Computed values

We ran PET-OMAD-S (machine-learned potential) on PbCd3S3Se (space group R3m) and found that its formation energy is -0.5 eV/atom.
When InB2N3 (space group P6_3/m) is calculated with HSE06 hybrid DFT, the calculated band gap is 3.1 eV.
When CrPt5 (space group P4/mmm) (+0.5% biaxial strain in the (001) plane) is calculated with DFT (PBEsol), the net magnetic moment is 0.1 μB/atom.
We ran r2SCAN+D3(BJ) on 1T-NbSe2 (-1.2% uniaxial strain along [1-100]) and found that its volume is 22 Å³/atom. Measurements on unstrained NbSe2 (P-6m2) find a volume of 22.24 Å³/atom (diffraction).
When Pd3Ni3Ag2AuSn6 (space group R3) (+1% biaxial strain in the (10-10) plane) is calculated with HSE06 hybrid DFT, the density of states within about 0.4 eV of the Fermi level is 0.273 states/eV per atom, the energy relative to the unstrained cell is 1.725 meV/atom and the mean in-plane stress, positive in tension is 1.626 GPa.
When ordered LiGaSe1.5S0.5 (space group Fmm2) is calculated with DFT (PBEsol), the hole mass (harmonic mean over directions) is 0.513 m_e.
We ran DFT-LDA on MoSeTe (space group Cm) (-1.5% biaxial strain in the (100) plane) (remark: doubtful) and found that its mean electron effective mass is 0.47 m_e.
When Y2Co6Al3B (space group P-6m2) (-1% uniaxial strain along [0001]) is calculated with HSE06 hybrid DFT (remark: doubtful), the net magnetic moment is 0.7 μB/atom.